Simulation summary

## 4H-zinc sulphide, uniaxial strain ∥ [11-20]: -2.4%
DFT-r2SCAN results
remark: without LO-TO splitting
highest Γ-point phonon frequency: 344 cm^-1
expt.: unstrained ZnS (F-43m): highest zone-centre phonon 278 cm⁻¹ (at 16 K, by Raman scattering)